Computed values

* W3Se2Br12 (space group C2/m): hybrid DFT (HSE06) theoretical band gap 1.2 eV
* Mn$_{3}$V$_{2}$O$_{8}$ (space group R$\bar{3}$m), double counting: following, kelvin: 600: PBEsol+DMFT at 600 K minimum of the magnetic-ion character at the VBM and at the CBM (DMFT, 0 if gapless or if the gap is set by a wide band) 0.0 %, average long-lived magnetic moment of the Mn atoms from DMFT 4.8 Bohr magnetons
* RbAu$_{2}$Se$_{2}$ (space group C2/m): hybrid DFT (HSE06) theoretical direct gap E$_{g}$^dir 2.36 eV
* CaPbFe$_{2}$O$_{6}$ (space group Fm$\bar{3}$m): r2SCAN+rVV10 ρ$_{calc}$ 6.91 g cm⁻³, energy relative to competing phases 51 meV per atom, E$_{coh}$ 5.07 eV per atom, total DOS at the Fermi energy 0.18 per eV per atom
* CsSnBrCl$_{2}$ (space group P4/mbm): r2SCAN+rVV10 cell volume per atom 34 Å3/atom
* EuMnB$_{4}$ (space group Cmmm): DFT (r2SCAN) formation energy per atom -0.4 eV per atom
* pyrite-type PtP2 (space group Pa-3): HSEsol theoretical band gap 1.9 eV
* LiBF$_{4}$ (space group Cmcm): DFT (PBE) theoretical direct gap E$_{g}$^dir 8.57 eV
* BaSb$_{2}$O$_{6}$ (space group P6$_{3}$/mcm): DFT (r2SCAN) cell volume per atom 16 Å3/atom; vs experiment: BaSb2O6 (P-31m): volume 15.59 Å³/atom (294 K, diffraction)
* Mg$_{2}$Ti$_{2}$NbN$_{5}$ (space group P6$_{3}$mc): DFT (r2SCAN) shear modulus 175 GPa, elastic modulus 421 GPa
* BaCu$_{3}$O$_{4}$ (space group Cmmm): DFT (r2SCAN) ρ$_{calc}$ 5.45 g cm⁻³, energy relative to competing phases -5 meV per atom, E$_{coh}$ 4.44 eV per atom
* Fe$_{2}$VO$_{4}$ (space group C2/m): r2SCAN+U cell volume per atom 11 Å3/atom
* NaPrMn$_{2}$O$_{6}$ (space group I4/mmm): DFT (r2SCAN) (remark: 4f moments left out) maximum local magnetic moment 2.38 Bohr magnetons, saturation magnetic polarisation J$_{s}$ 0.00 T, energy of the lowest non-ferromagnetic order relative to the ferromagnetic state -66.9 meV per magnetic atom
* Rh$_{2}$GaPb (space group P6$_{3}$/mmc): DFT (r2SCAN) formation energy per atom -0.3 eV per atom
* Mn$_{3}$Pd$_{2}$F$_{10}$ (space group Pnnm): r2SCAN+U ρ$_{calc}$ 4.66 g cm⁻³, energy relative to competing phases 17 meV per atom
* LiScGe$_{2}$O$_{6}$ (space group R3): DFT (r2SCAN) ρ$_{calc}$ 4.87 g cm⁻³, energy relative to competing phases 17 meV per atom, E$_{coh}$ 5.46 eV per atom
* RbPd2AuO4 (space group I4/mmm), no spin: DFT (r2SCAN) cell volume per atom 15 Å3/atom
* NaLu$_{2}$PS$_{2}$ (space group R$\bar{3}$m): hybrid DFT (HSE06) theoretical band gap 1.3 eV
* Mn$_{2}$FeIr$_{5}$B$_{2}$ (space group P4/mbm): DFT (r2SCAN) maximum local magnetic moment 4.04 Bohr magnetons, saturation magnetic polarisation J$_{s}$ 0.00 T, absolute spin polarisation at the Fermi level 0.0 %, energy of the lowest non-ferromagnetic order relative to the ferromagnetic state -20 meV per magnetic atom
* Rb$_{2}$CrSnTe$_{4}$ (space group I222): DFT (r2SCAN) cell volume per atom 37 Å3/atom
* Na$_{2}$NpF$_{6}$ (space group P321): DFT (r2SCAN) ρ$_{calc}$ 5.87 g cm⁻³, energy relative to competing phases -36 meV per atom, E$_{coh}$ 4.91 eV per atom
* Li$_{5}$CuO$_{3}$ (space group Cmme): hybrid DFT (HSE06) theoretical band gap 3.0 eV
* Mg2HfBr6 (space group P3m1): r2SCAN+rVV10 formation energy per atom -1.5 eV per atom
* TiFeRu4Sn2 (space group I41/amd): r2SCAN+rVV10 cell volume per atom 15 Å3/atom
* FeO (space group I4$_{1}$md): r2SCAN+U formation energy per atom -1.2 eV per atom; vs experiment: FeO (Fm-3m): formation enthalpy -272 kJ/mol, or -1.41 eV/atom
* α-FeMoO₄: r2SCAN+U (remark: the magnetic order is undecided) net spin moment 0.7 Bohr magnetons per atom
* Rb2LiInF6 (space group Fm-3m): the RPA on formation and cohesion (on PBEsol's orbitals) atomisation energy per atom within the random phase approximation (RPA) 3.81 eV per atom
* Pb$_{2}$P$_{2}$Se$_{6}$ (space group P2$_{1}$/c): DFT (r2SCAN) ρ$_{calc}$ 5.88 g cm⁻³, energy relative to competing phases -102 meV per atom, E$_{coh}$ 3.17 eV per atom; vs experiment: density 6.13 g/cm³ (monoclinic, X-ray)
* KFeCl$_{4}$ (space group I4$_{1}$/a): r2SCAN+rVV10 ρ$_{calc}$ 2.37 g cm⁻³, energy relative to competing phases 6 meV per atom, E$_{coh}$ 3.44 eV per atom
* NaMgF3 (space group Im-3): hybrid DFT (HSE06) theoretical band gap 9.1 eV
* cubic Rb$_{2}$AgSbCl$_{6}$: r2SCAN+rVV10 ρ$_{calc}$ 3.48 g cm⁻³, energy relative to competing phases 17 meV per atom, E$_{coh}$ 3.07 eV per atom
* Na$_{3}$Mn$_{4}$Te$_{6}$ (space group C2/m): DFT (r2SCAN) maximum local magnetic moment 4.22 Bohr magnetons, saturation magnetic polarisation J$_{s}$ 0.00 T, absolute spin polarisation at the Fermi level 0.0 %, energy of the lowest non-ferromagnetic order relative to the ferromagnetic state -101 meV per magnetic atom